First-principles data

DFT-r2SCAN run on ZnMnTeO6 in P312 finished: volume = 10.7 Å³ per atom
r²SCAN+rVV10 run on copper tin arsenide (CuSn2As3) in Cc finished: volume = 25.2 Å³ per atom
r²SCAN+rVV10 run on Ge (germanium) in R-3m finished: volume = 22.6 Å³ per atom; vs lab value: Ge (Fd-3m): volume = 22.63 Å³/atom (298 K, diffraction)
DFT-r2SCAN run on zirconium niobium nickel silicide (ZrNbNi3Si) in R3m finished: volume = 13.5 Å³ per atom
DFT-r2SCAN run on calcium copper vanadium oxide (CaCu5V2O12) in P2_1/m finished: volume = 11.5 Å³ per atom
DFT-r2SCAN run on K3Yb(OH)6 in C2/c finished: volume = 12.3 Å³ per atom
DFT-r2SCAN run on yttrium ruthenium antimonide (Y5Ru2Sb) in I4/mcm finished: volume = 25.2 Å³ per atom
r²SCAN+rVV10 run on Bi2OSe2 in P4/nmm finished: volume = 23.9 Å³ per atom
DFT-PBEsol run on orthorhombic LaScO3 in Pnma finished: volume = 13.1 Å³ per atom; vs lab value: volume = 13.31 Å³/atom (diffraction)
r²SCAN+rVV10 run on PoTeO4 in P21/c finished: volume = 14.9 Å³ per atom
r²SCAN+U run on Mn6VSi11O30 in P-1 finished: volume = 9.9 Å³ per atom
r²SCAN+rVV10 run on Hf10Ta2Be4HgSi8Te4 in C2/m finished: volume = 18.9 Å³ per atom
DFT-r2SCAN run on Ti-Mn-Al compound TiMnAl in Cmcm finished: volume = 15.3 Å³ per atom
DFT-HSE06 run on InGa3SeS3 in P6_3/mmc finished: volume = 26.4 Å³ per atom